formula & space group & case & method & remark & result & experimental value \\
\hline
Hf₂Au₈Zn & Immm & - & GGA-PBEsol & without LO-TO splitting & highest zone-center phonon frequency 232 cm-1 & - \\
Ru₄IrCo₅ & P3m1 & copper substitutional on cobalt (site 1 of 5), 20% Cu & GGA-PBEsol & - & density of states within about 0.4 eV of the Fermi level 0.951 states/eV per atom; spin polarisation near the Fermi level -21.65 %; net spin moment of the cell 6.181 μB; largest spin moment on one atom 1.702 μB & - \\
Bi₂Te₂S & C2/m & - & PET-MAD-S 1.6+D3(BJ) (machine-learned potential) & - & volume 31 Å³/atom & Bi2Te2S (R-3m): volume 32.29 Å³/atom (diffraction) \\
Ga₃Al₃As₄Sb₂ & P3m1 & - & HSE & - & calculated widest gap near the Fermi level 0.594 eV; calculated gap between filled and empty levels 0.594 eV & - \\